According to r2SCAN+rVV10, MgAl₂Ge₂ (magnesium aluminum germanide) [P3̄m1] has a heat of formation of -0.13 eV per atom.

At the r²SCAN level, the (116) face of CdBe₅Se₆ (cadmium beryllium selenide) [P4̄m2] shows an E_vac − E_VBM of 6.08 eV.

At the r2SCAN+rVV10 level, C₁₉H₅₂Br [Pmm2] shows a smallest principal plasma frequency of 0.01 eV, an ωp (maximum over directions) of 3.18 eV, an ωp (E ∥ a) of 3.18 eV, a Drude plasma frequency for E ∥ b of 0.01 eV, a plasma frequency ωp along c of 1.26 eV and an rms Fermi velocity of 7.14 10⁵ m/s.

According to r²SCAN, Sc₂Rh₄O₉ (scandium rhodium oxide) [P3̄c1] has a mass density of 6.51 g/cc, a decomposition energy (negative if stable) of 54 meV/atom and a cohesive energy (E_coh) of 5.52 eV per atom.

At the GGA-PBEsol level, Ba₄Al₂O₇ (barium aluminum oxide) [P6₃/mmc] shows a mass density of 4.71 g/cc and a decomposition energy (negative if stable) of 195 meV/atom.

According to r2SCAN+rVV10, Ba₂HgTaO₆ (barium mercury tantalum oxide) [R3̄] has a calculated band gap of 0.00 eV.

According to r2SCAN+rVV10, AgTcO4 [I41/amd] has a cell volume per atom of 15.0 A^3/atom. Measurements on AgTcO4 (I41/a) find a volume of 13.84 Å³/atom (100 K, diffraction).

At the r²SCAN level, Mg₅Al₆O₁₄ (magnesium aluminum oxide) [P2/m] shows a net magnetization of 0.00 μB/atom.

According to r2SCAN+rVV10, Bi2Nb3Te5 [R3m] has a cell volume per atom of 24.7 A^3/atom.

At the r2SCAN+rVV10 level, Ag6SiO4(SO4) [I41/amd] shows a shear modulus of elasticity of 24 GPa and a Young's modulus (Y) of 67 GPa.

According to r²SCAN, Te₂SO₇ [Pmn2₁] has a cell volume per atom of 14.8 A^3/atom. Experiment gives it a volume of 14.33 Å³/atom (diffraction).

According to r²SCAN, MgNi3O6 [C2/m] (remark: the magnetic order is undecided) has a maximum local magnetic moment of 0.87 μB, a magnetization of 0.23 T, a modulus of the electron spin polarization P(EF) of 100 % and an energy gain of the FM state over the most stable alternative spin configuration of 3 meV per magnetic atom.

According to isotropic Eliashberg theory in r2SCAN, Nb₂Ti₆CN₇ [R3̄m] (spin-orbit: if heavy) has a Tc (isotropic Migdal–Eliashberg) of 17.2 K.

According to r²SCAN, Mg₂ZrAlB₈ (magnesium zirconium aluminum boride) [P6/mmm] (spin-orbit: if heavy) has an electrical resistivity due to phonon scattering at room temperature in the direction of highest conductivity (r²SCAN plus any spin-orbit coupling correction) of 5.69 μΩ-cm, a ratio of worst-direction to best-direction resistivity in r2SCAN, after any SOC correction of 4.16, an electrical resistivity due to phonon scattering at 77 K in the Ziman approximation, using r2SCAN with any correction for spin-orbit interaction of 0.23 μΩ-cm, a r2SCAN phonon-limited temperature coefficient of resistivity α at room temperature with any correction for spin-orbit coupling of 0.602 % per K, a Drude relaxation time at room temperature (r2SCAN, with any spin-orbit correction) of 27.4 fs and a plasma frequency (r2SCAN, with any SOC correction) of 4.84 eV.

According to HSE06, Ba2NbVO6 [I4/mmm] (remark: without scattering by spins) has a phonon thermal conductivity along a at room temperature from the BTE with HSE06 force constants of 7.01 W m⁻¹ K⁻¹, a κL along b at room temperature (BTE, HSE06) of 7.01 W m⁻¹ K⁻¹, a BTE-predicted c-direction phonon thermal conductivity κph at room temperature in HSE06 of 5.93 W m⁻¹ K⁻¹, an isotropic average of κl at room temperature in the absence of isotopic disorder (HSE06 Boltzmann transport calculation) of 6.67 W m⁻¹ K⁻¹ and a phonon thermal conductivity in the direction of highest conductivity at room temperature from HSE06 Boltzmann transport calculations of 7.01 W m⁻¹ K⁻¹.

At the r²SCAN level, ordered Ga₀.₅Al₀.₅P [Pmc2₁] shows a cell volume per atom of 20.4 A^3/atom.